{"formula": "Sc2Zr2FeRuCo2", "sg": "#107", "case": "+1.2% (001) biaxial strain", "xc": "PET-OMat-S (machine-learned potential)", "remark": "without LO-TO splitting", "highest zone-center phonon frequency [cm-1]": 300}
{"formula": "ScInSb2S6", "sg": "#160", "case": "-3% (0001) biaxial strain", "xc": "r²SCAN+rVV10", "volume [Å³/atom]": 22.3}
{"formula": "Sb3Ga2N4As", "sg": "#160", "xc": "PBEsol", "volume [Å³/atom]": 18.3}
{"formula": "Ta3Mo2", "sg": "R-3m", "xc": "PBEsol", "bulk modulus [GPa]": 237}
{"formula": "RbInS2", "sg": "I4/mcm", "case": "on the lattice of KInS2", "xc": "r²SCAN+rVV10", "theoretical smallest direct gap [eV]": 2.750}
{"formula": "CoSnCl5F", "sg": "#1", "case": "2 GPa", "xc": "HISS", "net magnetic moment [μB/atom]": 0.38}
{"formula": "CaRuO4", "sg": "I41/a", "xc": "PBEsol+DMFT", "largest lasting moment of a d shell in the paramagnet [μB]": 1.244, "largest instantaneous moment of a d shell [μB]": 1.934}
{"formula": "CaMgPt2Al", "sg": "#119", "xc": "r2SCAN", "density [g/cm³]": 8.226, "mean distance to the nearest neighbour [Å]": 2.700, "lattice constant a [Å]": 4.103, "lattice constant c [Å]": 11.55, "mean distance from the Mg site to its 8 nearest neighbours [Å]": 2.739}
{"formula": "AgGa2Ge", "sg": "P4/mmm", "xc": "r2SCAN", "remark": "doubtful: it relaxed to a cell whose proportions differ from the given one's by over 8%", "volume [Å³/atom]": 18.0}
{"formula": "CoPt3", "sg": "R-3m", "xc": "PBEsol", "density of states within about 0.2 eV of the Fermi level [states/eV per atom]": 1.124, "mean Fermi velocity [10⁵ m/s]": 4.138, "spin polarisation near the Fermi level [%]": -20.39, "largest spin moment on one atom [μB]": 1.989, "experiment": "CoPt3 (Pm-3m): ordered moment = 1.64 μB (for Co, polarized neutron diffraction)"}
{"formula": "In3Se2S2", "sg": "#12", "case": "-3% (001) biaxial strain", "xc": "PBEsol", "density of states within about 0.2 eV of the Fermi level [states/eV per atom]": 0.183, "energy relative to the unstrained cell [meV/atom]": 14.46, "mean in-plane stress, positive in tension [GPa]": -3.443}
{"formula": "ordered Mg0.25Cd0.75Te", "sg": "#115", "xc": "r2SCAN", "remark": "without LO-TO splitting", "highest zone-center phonon frequency [cm-1]": 265}
{"formula": "Ag2PbS2Te", "sg": "#44", "xc": "PET-OMat-S (machine-learned potential)", "shear modulus (Hill average) [GPa]": 10.62, "Young's modulus (Hill average) [GPa]": 29.35, "Poisson's ratio (Hill average)": 0.382, "longitudinal speed of sound in a polycrystal [km/s]": 3.067, "transverse speed of sound in a polycrystal [km/s]": 1.341, "elastic Debye temperature [K]": 147.1}
{"formula": "Au5Li", "sg": "P4/mmm", "xc": "MACE-MPA-0 (machine-learned potential)", "lowest optical phonon at the zone centre (negative if imaginary) [cm⁻¹]": 32.14}
{"formula": "HfSnSe3Te", "sg": "P3m1", "xc": "vdW-DF3-opt1", "formation energy [eV/atom]": -0.74}
{"formula": "ordered Sn0.25Si0.75", "sg": "#59", "case": "-2.25% (010) biaxial strain", "xc": "HSE06", "remark": "without LO-TO splitting", "highest zone-center phonon frequency [cm-1]": 517}